Computed values

[r2SCAN meta-GGA] orthorhombic Nd₂Cu₂Tl [Cmmm, No. 65], non-spin-polarized: V/N = 23.3 Å³/atom
[r2SCAN+rVV10] orthorhombic ZrSnTe₄ [Cmc2₁, No. 36]: V/N = 32.1 Å³/atom
[r2SCAN meta-GGA] triclinic magnesium pyrosulfate (MgS₂O₇) [P-1, No. 2]: V/N = 13.5 Å³/atom
[r2SCAN+rVV10] tetragonal La₂ZnBi₄ [P-4m2, No. 115]: V/N = 30.5 Å³/atom
[r2SCAN meta-GGA] Pd5BiSe2 [I4/mmm]: V/N = 19.7 Å³/atom
[r2SCAN+U] orthorhombic BaNd₂NiO₅ [Immm, No. 71]: V/N = 14.9 Å³/atom [observed: volume 14.70 Å³/atom (diffraction)]
[r2SCAN meta-GGA] LaPd2Sb2 [P4/nmm]: V/N = 23.0 Å³/atom
[r2SCAN meta-GGA] LaAgTl2 [I4/mmm]: V/N = 26.6 Å³/atom
[HSE06 hybrid DFT] cubic Sr₆SnO₈ [Fm-3m, No. 225]: V/N = 17.3 Å³/atom
[rev-vdW-DF2] rhombohedral Nb₃N₂ [R-3c, No. 167]: V/N = 12.4 Å³/atom
[r2SCAN meta-GGA] monoclinic ZnRuO₄ [P2/c, No. 13]: V/N = 10.6 Å³/atom
[r2SCAN+rVV10] MgAuGa [P-62m]: V/N = 17.4 Å³/atom [observed: volume 17.62 Å³/atom (296 K, diffraction)]
[r2SCAN meta-GGA] tetragonal BaAg₂F₄ [I4₁/a, No. 88]: V/N = 17.6 Å³/atom
[r2SCAN meta-GGA] orthorhombic Ti₃AlN [Cmcm, No. 63]: V/N = 13.8 Å³/atom
[r2SCAN meta-GGA] monoclinic Cs₂Na₂IrO₄ [C2/m, No. 12]: V/N = 18.2 Å³/atom
[DFT (PBEsol)] YHf3N4 [R-3m]: V/N = 12.0 Å³/atom
[r2SCAN meta-GGA] SrAu8Zn4 [I4/mmm]: V/N = 17.8 Å³/atom
[r2SCAN+rVV10] orthorhombic MgNiIn₄ [Cmcm, No. 63]: V/N = 21.2 Å³/atom
[r2SCAN meta-GGA] tetragonal BaCo₂Si₂ [I4/mmm, No. 139]: V/N = 18.8 Å³/atom
[r2SCANh] trigonal Bi₄GeSe₇ [P-3m1, No. 164]: V/N = 28.8 Å³/atom
[r2SCAN meta-GGA] BiZnVO5 [P21/c]: V/N = 13.9 Å³/atom
[HSE06 hybrid DFT] Ga2SbP [P-4m2]: V/N = 24.4 Å³/atom
[r2SCAN+rVV10] Hg3Se2S [Cc]: V/N = 27.8 Å³/atom
[r2SCAN meta-GGA] tetragonal Ba₂CdGa₇ [P-4m2, No. 115]: V/N = 23.0 Å³/atom
[r2SCAN+rVV10] delta-Sb₂Te: V/N = 31.8 Å³/atom
[r2SCAN meta-GGA] monoclinic Ag₂Ga₂TeS₃ [C2, No. 5]: V/N = 23.6 Å³/atom
[r2SCAN+U] orthorhombic ErVO₃ [Pnma, No. 62]: V/N = 11.0 Å³/atom
[r2SCAN meta-GGA] rhombohedral Cd₄ZnO₅ [R3m, No. 160]: V/N = 15.3 Å³/atom
[r2SCAN meta-GGA] Zr3Ag4Zn2 [I4/mmm]: V/N = 18.2 Å³/atom
[r2SCAN+rVV10] tetragonal K₃In₄Bi₄ [I4/mmm, No. 139]: V/N = 36.6 Å³/atom
[r2SCAN meta-GGA] YNi3 [R-3m]: V/N = 14.1 Å³/atom [observed: volume 14.57 Å³/atom (diffraction)]
[r2SCAN+rVV10] orthorhombic PbAl₂S₄ [Cccm, No. 66]: V/N = 22.9 Å³/atom